- Li2NbBiO6 (R3), -1.5% biaxial strain in the (0001) plane: PET-MAD-S 1.6+D3(BJ) (machine-learned potential) strain energy 4.484 meV per atom, ⟨σ∥⟩ (tension positive) -4.222 GPa
- monoclinic CdSnO₃ (cadmium tin oxide) (C2/m): MACE-MPA-0 (machine-learned potential) (remark: without LO-TO splitting) highest-frequency Γ mode without LO–TO splitting 670 cm-1
- cubic FeNiS₂ (iron nickel sulfide) (Fd-3m): rVV10 net magnetization 0.55 Bohr magnetons per atom
- Pt3Zn3Sb2 (Pmm2), at 8 GPa: r2SCAN density of electronic states g(E) within roughly 0.2 eV on either side of the Fermi level 0.338 states/eV per atom
- orthorhombic WGe₂O₆ (C222): PBE formation energy -1.51 eV/atom
- Zr3Fe8Al (R3m): PBE cell length a 4.906 Å, lattice parameter c 24.03 Å
- orthorhombic intermetallic MnFe₃ (Cmmm): SevenNet-l3i5 (machine-learned potential) average volume per atom 10.8 A^3/atom
- orthorhombic Cu₂ClBr (Amm2): PBE average volume per atom 18.4 A^3/atom
- tetragonal Ba₂FeSnO₆ (barium iron tin oxide) (P4/mmm): PBEsol net magnetization 0.36 Bohr magnetons per atom
- rhombohedral TaNb₃C₃ (tantalum niobium carbide) (R3m), +1.5% biaxial strain parallel to (0001): r2SCAN calculated bandgap 0.00 eV
- monoclinic Sn₅Ge₅Si₆ (Cm), under biaxial strain of +2.25% in the (001) plane, other dimensions fixed: PBEsol calculated bandgap 0.00 eV
- rhombohedral AuGaOTe (R3m), under 2 GPa pressure: r2SCAN average volume per atom 18.6 A^3/atom
- orthorhombic intermetallic PtNiAgCu₅ (Pmm2), uniaxial strain ε = -0.75% along [001]: SevenNet-0 (machine-learned potential) strain energy 0.185 meV per atom, tension-positive uniaxial stress -0.601 GPa
- orthorhombic WCrGe₂Si₂ (Amm2), +3% biaxial strain parallel to (001): PBE cell length a 4.707 Å, lattice parameter b 4.711 Å, lattice parameter c 7.867 Å, theoretical density 8.324 g/cc, average nearest-neighbor distance ⟨dNN⟩ 2.581 Å, distance from tungsten to the closest atom in its first coordination shell 2.638 Å
- TaPb2CGe2 (P3m1): PBE density of electronic states g(E) within roughly 0.2 eV on either side of the Fermi level 0.466 states/eV per atom
- rhombohedral In₄GaAsSb₄ (R-3m), under 0.5 GPa pressure: r2SCAN volumetric strain -0.794 %
- trigonal LaScO₃ (lanthanum scandium oxide) (P3m1): PBE (remark: without LO-TO splitting) highest-frequency Γ mode without LO–TO splitting 566 cm-1
- trigonal CdMn₃Se₄ (cadmium manganese selenide) (P3m1), +2.4% biaxial strain parallel to (0001): optB86b-vdW+U net magnetization 1.88 Bohr magnetons per atom
- TaNbV2O10 (Pm), +1.2% biaxial strain in the (100) plane: r2SCAN strain energy 4.102 meV per atom, ⟨σ∥⟩ (tension positive) 4.121 GPa
- AlBAs2 (R3m), on the lattice of AlBP2: PBEsol (remark: without LO-TO splitting) highest-frequency Γ mode without LO–TO splitting 708 cm-1
- rhombohedral Sn₃Si₂Ge₅ (R3m): PBE cell length a 4.219 Å, lattice parameter c 51.93 Å, theoretical density 4.825 g/cc, average nearest-neighbor distance ⟨dNN⟩ 2.542 Å, distance from silicon to the closest atom in its first coordination shell 2.439 Å, first-shell Si bond distance (max.) 2.635 Å
- SrAu5 (P6/mmm), -1.5% uniaxial strain along [0001]: LDA density of electronic states g(E) within roughly 0.2 eV on either side of the Fermi level 0.350 states/eV per atom, tension-positive uniaxial stress -2.249 GPa
- tetragonal PtGe (platinum germanide) (I-4m2): PBE average volume per atom 17.6 A^3/atom; vs measured: PtGe (Pnma): volume = 16.14 Å³/atom (diffraction)
- WMoTe4, sheet, +1.2% biaxial strain in its plane: PBEsol ionization energy 4.90 eV